Calculated properties

According to DFT-PBE, tantalum niobium nitride (TaNbN2) (space group Pmm2) (+1% biaxial strain parallel to (001)) has a strain-induced change in total energy of 4.872 meV per atom and an average in-plane normal stress (+ tensile, − compressive) of 7.109 GPa. At the PET-OMat-S (machine-learned potential) level, La5N4Sb (space group C2/m) shows a volume per atom of 22.8 Å³/atom. According to HSE06@PBE, Zr5SiN8 (space group R-3m) (under 10 GPa) has a calculated direct band gap of 2.074 eV. According to PBE+D3(BJ), NbSbBr (space group P3m1) (+1% biaxial strain parallel to (0001)) has a lattice parameter a of 3.276 Å, a c lattice constant of 7.543 Å, a mass per unit volume of 6.978 g/cm3, a ⟨d_NN⟩ of 2.743 Å, a shortest center-to-vertex distance in the Sb coordination polyhedron of 2.963 Å and a distance from Sb to its farthest first-shell neighbor of 3.276 Å. At the DFT-PBE level, potassium tantalum niobium oxide (K2TaNbO6) (space group P4/mmm) (-2.4% [001] uniaxial strain) shows a lowest zone-centre optic mode frequency (negative when imaginary) of -234.9 1/cm. At the DFT (LDA) level, FeSi-type RuSi (space group P213) shows a volume per atom of 12.8 Å³/atom. In experiments on ScN (Fm-3m), the band gap is 0.9 eV. At the PBE0 level, rock-salt ScN (space group Fm-3m) (remark: doubtful: the step to a band edge, which was taken from another method's bands, may not hold here) shows a calculated electronic band gap of 1.58 eV. At the DFT (r2SCAN) level, Pb2HfTiO6 (space group Fm-3m) (+2.4% uniaxial strain along [110], other dimensions held) shows a ⟨d_NN⟩ of 2.139 Å, a shortest center-to-vertex distance in the Pb coordination polyhedron of 2.742 Å and a distance from Pb to its farthest first-shell neighbor of 2.988 Å. In experiments on unstrained CsGeI3 (R3m), the band gap is 1.74 eV (300 K, band-edge photoluminescence peak). At the AM05 level, CsGeI3 (cesium triiodogermanate) (space group Pm-3m) (at the lattice parameters of CsSnI3) shows a calculated direct band gap of 0.931 eV. At the PET-MAD-S 1.6 (machine-learned potential) level, Hg3Cd4SeTe6 (space group Cm) shows a bulk modulus of 39 GPa. Measurements on PVO4 (Cmcm) find a = 5.232, b = 7.774, c = 6.285 Å (X-ray diffraction, on the paper's own axes). According to DFT-PBE, orthorhombic PVO4 (space group Cmcm) (-1.2% [100] uniaxial strain) (remark: not the ground state) has a lattice parameter a of 5.197 Å, a lattice parameter b of 7.930 Å, a c lattice constant of 6.457 Å, a mass per unit volume of 3.642 g/cm3, a ⟨d_NN⟩ of 1.614 Å and a shortest center-to-vertex distance in the V coordination polyhedron of 1.932 Å. According to PBEsol+D3(BJ), GeSiO4 (space group Cmmm) (-1.2% [001] uniaxial strain) has a calculated direct band gap of 3.026 eV. According to DFT-PBEsol, In2SbF (space group P4/nmm) (at the lattice parameters of In2AsF) has a ⟨d_NN⟩ of 2.696 Å and a mean bond length between the Sb site and its 5 nearest neighbours of 3.004 Å. At the DFT-PBEsol level, Sc2GeSi (space group Amm2) (-0.5% biaxial strain parallel to (001)) shows a volume per atom of 18.0 Å³/atom. According to DFT-PBEsol, Al5As2Sb3 (space group I-4m2) (remark: without LO-TO splitting) has an ω_max(Γ) of 352 1/cm. At the PET-OMAD-S (machine-learned potential) level, K2Au2Zr2PN3 (space group Fmm2) (remark: without LO-TO splitting) shows an ω_max(Γ) of 752 1/cm.